Simulation summary

Q: What does OFR2 give for tin at the iridium position in IrZrHf2N [Cmcm] (substituted fraction x = 1/6)?
A: The density of states within about 0.4 eV of the Fermi energy is 0.555 states/eV per atom.

Task: estimate the DFT-r2SCAN result for Zn5Pt6Zr [Cmmm].
Answer: a 4.076 angstrom, unit-cell edge length b 12.12 angstrom, c-axis lattice parameter 7.226 angstrom, volumetric mass density 14.78 g/cm³, mean nearest-neighbour distance 2.669 angstrom and minimum distance between any two atoms 2.643 angstrom

Task: estimate the DFT-HSE06 result for the SnIn4Te5(1 0 0) surface [I4/mmm] (t_film = 4.4 Å).
Answer: calculated band gap 1.15 eV

Q: What does WC give for rutile-type PdF2 (remark: doubtful: it includes the strain energy of another functional's geometry)?
A: The formation enthalpy is -0.98 eV atom⁻¹.
Experiment gives it a formation enthalpy of -1.71 eV per atom (at 298 K, by solution calorimetry).

Q: What does DFT-PBEsol give for a (100)-oriented film of Ga3Co4V (around 8 Å thick, {110} surface in the parent cubic setting, substitutional Ru on the outermost Co sites)?
A: The calculated band gap is 0.00 eV.

Q: What does DFT-HSE06 give for BiIn2Ni2 [P3m1]?
A: The density of states within about 0.2 eV of the Fermi energy is 0.363 states/eV per atom.

Task: estimate the DFT (LDA) result for Sc3Y5As2P6 [R-3m] (remark: doubtful: it includes the strain energy of another functional's geometry).
Answer: ΔH_mix relative to Y5Sc3As8 (R-3m) and Y5Sc3P8 (R-3m) 2.814 meV per atom

Q: What does DFT-r2SCAN give for the ordered Cd0.75Hg0.25O(0 1 0) surface [Pmn2_1] (t_film = 12.7 Å)?
A: The calculated band gap is 0.29 eV.